Computed values

DFT-PBEsol predicts that RbHgBiF6 (P312) has a shear modulus (Hill average) of 7.83 GPa, a Young's modulus (Hill average) of 20.95 GPa, an elastic constant C11 of 47.29 GPa, an elastic constant C12 of 31.86 GPa and an elastic constant C13 of 15.69 GPa.
DFT-r2SCAN gives tetragonal Ga3InAs4 (P-4m2, tetragonal) a lowest optical phonon at the zone centre (negative if imaginary) of 55.66 cm⁻¹, a mean lattice thermal conductivity at 300 K of 22.12 W/(m K), a lattice thermal conductivity across the c axis at 300 K of 24.10 W/(m K), a lattice thermal conductivity along the c axis at 300 K of 18.17 W/(m K) and a mean lattice thermal conductivity at 300 K with a single isotope of each element of 22.38 W/(m K).
r²SCAN+SOC predicts that AgCuAl4 (P4/mmm) has a density of states within about 0.4 eV of the Fermi level of 0.253 states/eV per atom.
MACE-MPA-0 (machine-learned potential) gives TaNb2P3 (I41md) a bulk modulus of 207 GPa.
PET-OMat-S (machine-learned potential) gives rock-salt InAs (Fm-3m) (+1% biaxial strain in the (001) plane) a volume of 24.1 Å³ per atom. When unstrained InAs (F-43m) is measured, the volume is 27.79 Å³/atom (diffraction).
DFT-r2SCAN gives monoclinic InBiLaS4Cl (Cm, monoclinic) a mean distance from Bi to its 3 nearest neighbours of 2.666 Å and a mean distance from La to its 3 nearest neighbours of 2.869 Å.
DFT-PBEsol predicts that RbPbIrH6 (P3m1) has a mean electron mass of 0.76 electron masses.
MACE-MPA-0 (machine-learned potential) gives rhombohedral Pd3Se2 (R32, rhombohedral) (remark: without LO-TO splitting) a top optical phonon of 141 cm⁻¹.
DFT-HSE06 predicts that cubic TaKO3 has a volume of 12.7 Å³ per atom. Experimentally, it has a volume of 12.69 Å³/atom (298 K, diffraction).
MACE-MPA-0 (machine-learned potential) predicts that monoclinic BaAs2Sb (C2/m, monoclinic) (remark: without LO-TO splitting) has a top optical phonon of 192 cm⁻¹.
PET-OMat-S (machine-learned potential) predicts that tetragonal Pt2RhSc (P4/mmm, tetragonal) has a shear modulus (Hill average) of 94.90 GPa, a Young's modulus (Hill average) of 244.8 GPa, an elastic constant C11 of 279.6 GPa, an elastic constant C12 of 148.4 GPa, an elastic constant C13 of 151.1 GPa and an elastic constant C33 of 287.2 GPa.
DFT-r2SCAN predicts that orthorhombic IrAsTe (Pmn21, orthorhombic) (+2% (100) biaxial strain) has a longest distance from As to its first shell of neighbours of 2.710 Å and a strain normal to the (100) plane of -1.325 %.
MN12-L gives orthorhombic ZnBeTe2 (Pmc21, orthorhombic) a hole mass (harmonic mean over directions) of 0.351 m_e.
r²SCAN-L gives orthorhombic GaIn2BSbP3 (Pmm2, orthorhombic) (remark: doubtful: it includes the strain energy of another functional's geometry) an energy of formation of -0.13 eV per atom.
HSEsol predicts that La6MoO12 (R-3) (-0.75% biaxial strain in the (10-10) plane) has a theoretical smallest direct gap of 3.707 eV.
DFT-r2SCAN predicts that Be2CdZn2Te5 (I-4m2) has a theoretical smallest direct gap of 1.964 eV.
DFT-HSE06 predicts that rhombohedral MnGe4SSe4 (R3m, rhombohedral) (remark: not the ground state) has an energy of formation of -0.33 eV per atom.
SCAN+rVV10 gives rock-salt CdS (Fm-3m) a volume of 20.1 Å³ per atom. Measurements on CdS (F-43m) find a volume of 24.81 Å³/atom (diffraction).
DFT (LDA) gives orthorhombic In4Rb2IClBr4 (Cmmm, orthorhombic) a volume of 34.4 Å³ per atom.
DFT-HSE06 gives rhombohedral KCsCl2 (R-3m, rhombohedral) a theoretical smallest direct gap of 4.398 eV.
DFT-HSE06 gives tetragonal FeCa2O2F2 (I4/mmm, tetragonal) a lowest optical phonon at the zone centre (negative if imaginary) of 119.5 cm⁻¹.
DFT-PBEsol gives Cu2MnSiSe4 (I-42m) (-0.8% biaxial strain in the (001) plane) a lowest optical phonon at the zone centre (negative if imaginary) of 49.78 cm⁻¹.
DFT-r2SCAN predicts that Lu4S2TeSeH4 (C2/m) has a theoretical band gap of 2.25 eV.
r²SCAN+rVV10 gives trigonal Co3Fe2Ge (P-3m1, trigonal) (uniaxial [0001] strain of -3%, laterally clamped) a theoretical band gap of 0.00 eV.
DFT-HSE06 gives ilmenite TiNiO3 (-1.5% [0001] uniaxial strain) (remark: not the ground state) a lattice constant a of 5.040 Å, a lattice constant c of 13.58 Å, a density of 5.155 g/cm³, a mean distance to the nearest neighbour of 1.896 Å, a shortest distance from Ti to its first shell of neighbours of 1.859 Å and a longest distance from Ti to its first shell of neighbours of 2.082 Å. When unstrained TiNiO3 (R-3) is measured, a = 5.03, c = 13.79 Å. When unstrained TiNiO3 (hexagonal, R-3) is measured, the density is 5 g/cm³ (298 K).
DFT-r2SCAN gives rhombohedral Mg2PH (R-3m, rhombohedral) an energy of formation of -0.55 eV per atom.
RPA@PBEsol predicts that cubic AlTi2Mo (Fm-3m, cubic) (remark: doubtful: it includes the strain energy of another functional's geometry) has an energy of formation of -0.31 eV per atom.
SevenNet-l3i5 (machine-learned potential) gives orthorhombic RhV (Cmmm, orthorhombic) an energy of formation of -0.39 eV per atom.
SevenNet-l3i5+D3(BJ) (machine-learned potential) gives rhombohedral TiZn2GeO6 (R3, rhombohedral) a lowest optical phonon at the zone centre (negative if imaginary) of 107.2 cm⁻¹.
r²SCAN+D3(BJ)-ATM predicts that In8P3As4Sb (Pm) (remark: doubtful: it includes the strain energy of another functional's geometry) has an energy of formation of -0.33 eV per atom.
DFT (LDA) gives NaIrTe2 (R3m) a volume of 24.9 Å³ per atom.
DFT-PBEsol gives tetragonal BeLi2GeSe4 (I-4, tetragonal) (in the unit cell of Li2BeSiSe4) a static permittivity of 8.6.